Simulation summary

At the r2SCAN+rVV10 level, BaAg2F5 (C2/m) shows an atomic volume of 15 Å³/atom.
According to r²SCAN, BaAu₆Zn (R3̄m) has a Fermi-level DOS including spin-orbit effects of 0.28 per eV per atom.
According to r²SCAN, CrReAl (I4mm) has a Fermi-level DOS including spin-orbit effects of 0.42 per eV per atom.
According to r²SCAN, K₅InMo₄O₁₆ (C2/c) has a computed band-gap energy of 4.0 eV.
At the r²SCAN level, Y₃Mg₂Zr₂ (Cmmm) shows a formation energy from the elements of 0.0 eV atom⁻¹.
At the r²SCAN level, Mn₂RhS₄ (C2/m) shows a largest spin magnetic moment in an atom-centered sphere of 3.76 Bohr magnetons.
At the r2SCAN+rVV10 level, C₅H₁₄AsNO₄ (P2₁) shows an atomic volume of 8 Å³/atom. Experiment gives C5H14AsNO4 (P21) a volume of 9.00 Å³/atom (293 K, diffraction).
At the r²SCAN level, Pt₈Si₂B (C2/m) shows a mean Bader effective charge QB of Pt of -0.51 e, a mean Bader effective charge QB of Si of 1.86 e and a mean Bader effective charge QB of B of 0.40 e.
At the r²SCAN level, FePt3Zn (C2/c) (remark: metallic, and in good metals electrons carry most of the heat) shows a B/G of 3.30, a longitudinal wave velocity of 4.28 km/s, a transverse speed of sound of 1.99 km/s, a Debye sound velocity vD of 2.24 km/s, a Debye temperature of 274 K and a minimum lattice contribution to the thermal conductivity of 0.77 W/m·K.
At the r²SCAN level, Hf₂ZrGa (P4/mmm) shows a stiffness matrix element C11 of 167 GPa, a stiffness matrix element C12 of 86.4 GPa, a stiffness matrix element C13 of 81.4 GPa, a stiffness matrix element C33 of 165 GPa, a stiffness matrix element C44 of 78.0 GPa and a stiffness matrix element C66 of 90.6 GPa.
According to r²SCAN, TaMnPt2 (P4/mmm) has a mean Bader effective charge QB of Ta of 1.42 e, a mean Bader effective charge QB of Mn of 0.60 e and a mean Bader effective charge QB of Pt of -1.01 e.
According to r²SCAN, YRhPd2B (P4/mmm) (remark: metallic, and in good metals electrons carry most of the heat) has a B/G of 6.64, a longitudinal wave velocity of 4.72 km/s, a transverse speed of sound of 1.67 km/s, a Debye sound velocity vD of 1.90 km/s, a Debye temperature of 228 K and a minimum lattice contribution to the thermal conductivity of 0.73 W/m·K.
At the r²SCAN level, Ag2AlSbS4 (P1) shows a stiffness matrix element C45 of -2.9 GPa, a stiffness matrix element C46 of 0.7 GPa and a stiffness matrix element C56 of -0.8 GPa.
According to r2SCAN+rVV10, C₁₀H₁₃BrO₂ (P2₁) has an energy above the convex hull of 193 meV per atom, a cohesive energy (E_coh) of 4.60 eV atom⁻¹ and a ρ_calc of 1.74 g/cm³.
According to r²SCAN, LiPdH (P4/mmm) has a principal component of the electric field gradient at the lithium site of -0.08 ×10²¹ V/m², a η of the EFG at Li of 0.00, a Li NQCC (absolute value) of 0.076 MHz, a position of the highest-frequency peak in the lithium NQR spectrum of 0.038 MHz, a principal component of the electric field gradient at the palladium site of 12.1 ×10²¹ V/m² and a η of the EFG at Pd of 0.00.
According to r2SCAN+rVV10, B2 LaAs (remark: elastically unstable) has a stiffness matrix element C11 of 143 GPa, a stiffness matrix element C12 of 40.2 GPa and a stiffness matrix element C44 of -13.7 GPa.